| crystal | space group | system | measured | functional | remark | result |
|---|---|---|---|---|---|---|
| MgZn₄Se₂Te₃ | R3m | - | - | PBEsol | doubtful | average ε_∞ 7.948; n_avg (long-wavelength limit, mean over directions) 2.819 |
| Ti₃RuZn₄ | P4/mmm | - | - | AM05 | - | density of states N(E) averaged over approximately E_F ± 0.2 eV 0.895 states/eV per atom |
| MoTi5C4Si2 | P3m1 | - | - | SevenNet-l3i5 (machine-learned potential) | - | bulk modulus K 204 GPa |
| Zr₂MnZn₃ | R-3m | - | - | WC | - | density of states N(E) averaged over approximately E_F ± 0.4 eV 0.767 states/eV per atom; maximum site-projected spin moment 2.548 Bohr magnetons |
| RhNiMg₂ | P4/mmm | - | - | HSE06 | - | average volume per atom 14.2 Å³/atom |
| MgAgBi | P4/nmm | - | - | PBEsol | - | density of states N(E) averaged over approximately E_F ± 0.2 eV 0.198 states/eV per atom; G_Hill 9.48 GPa; Young's modulus E in the Hill approximation 26.88 GPa; elastic tensor component C11 85.91 GPa; elastic tensor component C12 23.91 GPa; elastic tensor component C13 47.93 GPa |
| CaPd2P4 | I4/mmm | - | - | PBEsol | - | average volume per atom 18.6 Å³/atom |
| SrCaSi₄ | P-3m1 | - | - | r²SCAN | - | ΔE_f -0.41 eV per atom |
| Sr₂Zn | I4/mcm | - | - | HISS | - | density of states N(E) averaged over approximately E_F ± 0.2 eV 0.818 states/eV per atom |
| IrCuAl₆ | P4/mmm | - | - | PET-MAD-S 1.6 (machine-learned potential) | without LO-TO splitting | highest optical phonon frequency at Γ 383 cm^-1 |
| Zr₃S₃Se₂Te | Cm | biaxially strained by +0.75% in the (001) plane | - | rVV10 | - | E_strain 0.878 meV atom⁻¹; half-trace of the in-plane stress tensor (compression negative) 0.841 GPa |
| TiNbV₄ | F-43m | - | - | MACE-MPA-0 (machine-learned potential) | - | bulk modulus K 152 GPa |
| HgZn₃STe₃ | R3m | - | - | LDA | - | ΔE_f -0.36 eV per atom |
| Ba2ZrSnO6 | Fm-3m | - | BaZr0.5Sn0.5O3 (alloy, Pm-3m): band gap 4.2 eV (UV-vis diffuse reflectance at room temperature) | PBE0-1/3 | - | calculated band gap 7.44 eV |
| SrZn3Al | I4mm | - | - | r2SCAN+rVV10 | - | density of states N(E) averaged over approximately E_F ± 0.2 eV 0.432 states/eV per atom |
| Cs3Au3P2 | R-3m | +2.25% uniaxial strain along [11-20] | - | LDA | - | calculated band gap 1.02 eV |
| SnSi₃ | P3m1 | - | - | r²SCAN | - | calculated density 3.587 g/cm³; average nearest-neighbor distance ⟨d_NN⟩ 2.422 Å; length of lattice vector a 4.027 Å; length of lattice vector c 20.07 Å; mean distance between the tin site and the 4 closest atoms 2.549 Å |
| NaLiCdSnS₃Se | P1 | - | - | r²SCAN | - | electron band mass 0.26 m_0 |
| chalcopyrite MgGeP₂ | - | ε_[001] = +0.8%, uniaxial | - | r²SCAN | - | mean strain normal to the load axis -0.284 % |
| BeSnSb₂ | I-42d | - | - | r²SCAN | - | average volume per atom 28.2 Å³/atom |
| LaN | P6₃/mmc | - | LaN (Fm-3m): formation enthalpy -316.9 kJ/mol, or -1.642 eV/atom (powder, 298 K, oxide melt solution calorimetry) | LDA | - | ΔE_f -1.50 eV per atom |
| YScB₄ | P6/mmm | - | - | HSE12 | - | average volume per atom 10.9 Å³/atom |
| Ag₂Ga₂S₃Te | C2 | - | - | PBEsol | - | isotropic aggregate V_S 1.914 km/s; Debye temperature from elastic constants 225.9 K |
| RbNaO₆ | C2/m | - | - | r²SCAN | without LO-TO splitting | highest optical phonon frequency at Γ 1359 cm^-1 |
| CoNiCuSn₂ | P3m1 | - | - | PBEsol | - | density of states N(E) averaged over approximately E_F ± 0.2 eV 0.568 states/eV per atom; G_Hill 59.90 GPa; Young's modulus E in the Hill approximation 157.4 GPa; elastic tensor component C11 229.4 GPa; elastic tensor component C12 122.0 GPa; elastic tensor component C13 76.94 GPa |
| HfMoSn₂S₈ | C2/m | - | - | PET-OMat-S (machine-learned potential) | without LO-TO splitting | highest optical phonon frequency at Γ 325 cm^-1 |
| ZrTiSi | Ima2 | - | - | rSCAN | - | density of states N(E) averaged over approximately E_F ± 0.2 eV 0.479 states/eV per atom |
| infinite-layer CaFeO₂ | P4/mmm | - | - | PBEsol | - | ΔE_f -2.08 eV per atom |
| δ-MoN | P63mc | - | - | PBEsol+DMFT | - | long-time d-shell moment in the paramagnet (maximum over sites) 0.108 Bohr magnetons; maximum equal-time d-shell moment 1.651 Bohr magnetons; m*/m_band 1.114 |
| half-Heusler TaPtGa | - | - | - | r²SCAN | - | average volume per atom 18.2 Å³/atom |
| Mn₃V₂O₈ | P-1 | - | Mn3V2O8 (Cmce): volume 11.96 Å³/atom (153 K, diffraction) | CHGNet 0.3.0 (machine-learned potential) | - | average volume per atom 13.8 Å³/atom |
| NiAg₃In₂ | P2/m | - | - | HSE06 | - | lowest zone-center optical phonon frequency (negative if imaginary) 55.95 cm^-1 |